DFT results

Calculations on AgSrTeF in P4/nmm, tetragonal with r2SCAN+rVV10 yield a V/N of 22 Å³ per atom.
With r²SCAN, we obtain for Ag3Na5S4 in Pccm, orthorhombic a V/N of 22 Å³ per atom.
With HSE06, we obtain for Mo4La3O16F in P-1, triclinic a V/N of 16 Å³ per atom.
Calculations on thortveitite-type magnesium pyroarsenate with HSE06 yield a V/N of 12 Å³ per atom. As measured, it has a volume of 11.77 Å³/atom (diffraction).
With r²SCAN, we obtain for Nb3O in R-3c a V/N of 15 Å³ per atom.
Calculations on tetragonal perovskite sodium tantalum oxide with r²SCAN yield a V/N of 12 Å³ per atom. Experimentally, NaTaO3 (Pnma) has a volume of 11.74 Å³/atom (diffraction).
With r2SCAN+rVV10, we obtain for Zn2NaF5 in Cmcm, orthorhombic a V/N of 12 Å³ per atom.
With r²SCAN, we obtain for TcMo4Ti3Cu24Se32 in I-42m, tetragonal a V/N of 22 Å³ per atom.
Calculations on RuIn8Cd7Cs8F48 in Cm, monoclinic with r²SCAN yield a V/N of 18 Å³ per atom.
Calculations on Rh2CaGe2 in I4/mmm, tetragonal with r²SCAN yield a V/N of 18 Å³ per atom.
Calculations on gamma-indium monoselenide with r2SCAN+rVV10 yield a V/N of 29 Å³ per atom.
With B3LYP, we obtain for TiAl7Cu8O16 in R-3m, rhombohedral a V/N of 10 Å³ per atom.